We ran r²SCAN on V2WP3 [P-62c] and found that its theoretical density is 7.646 g/cm3, its mean nearest-neighbour (NN) spacing is 2.402 Å, its a-axis length is 5.492 Å, its c-axis lattice parameter is 6.296 Å and its average distance from the P site to its 6 nearest neighbors is 2.414 Å.
When Zn5Se2Te3 [I-4m2] is calculated with RPBE, the calculated bandgap is 0.97 eV.
We ran LDA (VWN) on silicon carbide [P63/mmc] and found that its calculated bandgap is 0.73 eV. In the lab, SiC (6H, P63mc) shows a band gap of 3.02 eV (indirect).
When HfSiC2 [R3m] is calculated with PBE, the calculated smallest valence-to-conduction band gap at the same k-point is 1.260 eV.
We ran PBEsol on ZnAlPS [R3m] and found that its volume per atom is 19.8 Å^3/atom.
When Li2VO3 [Cc] is calculated with PBE, the E_f is -2.27 eV atom⁻¹.
When NiZnSn2 [P-3m1] (-3% (0001) biaxial strain) is calculated with SevenNet-l3i5 (machine-learned potential) (remark: without LO-TO splitting), the top zone-centre optical mode is 198 cm-1.
We ran PBEsol on YAlO3 [R-3c] (+2.25% biaxial strain in the (0001) plane, other dimensions held) and found that its mean nearest-neighbour (NN) spacing is 1.989 Å, its minimum distance from Al to its nearest neighbors is 1.922 Å and its first-shell Al bond distance (max.) is 1.922 Å.
When Ba2PrNiSe5 [Cmc21] is calculated with PBE, the E_f is -1.72 eV atom⁻¹.
We ran LDA on bismuth oxyfluoride [Pbcm] and found that its ΔE relative to P4/nmm is -0.18 meV atom⁻¹.
When P2Se3 [P21/c] is calculated with PBE+D3(BJ) (remark: doubtful), the mh* (harmonic average over directions) is 0.977 m_0.
When Bi3AsSe3Te3 [R3m] is calculated with PBE+D3(BJ) (remark: doubtful: the gap is so narrow that the bands may be inverted), the electron effective mass m* is 0.08 m_0.
When Pt2ZnCoO4 [P2/m] (-1% biaxial strain in the (100) plane) is calculated with PBE, the calculated bandgap is 0.00 eV.
We ran PBEsol on a free-standing 2D crystal of Nb3SnSe2S6 (biaxial in-plane strain ε = +3%) (remark: doubtful) and found that its near-Fermi-level density of states (DOS, window half-width ≈ 0.2 eV) is 0.385 states/eV per atom.
We ran PBEsol on Pb2HfSnO6 [Pmm2] (remark: doubtful) and found that its volume per atom is 13.9 Å^3/atom.
When anatase hafnia [I41/amd] is calculated with HSE06, the calculated smallest valence-to-conduction band gap at the same k-point is 6.313 eV. In the lab, HfO2 (monoclinic, P21/c) shows a smallest direct gap of 5.61 eV (powder, 300 K, diffuse reflectance).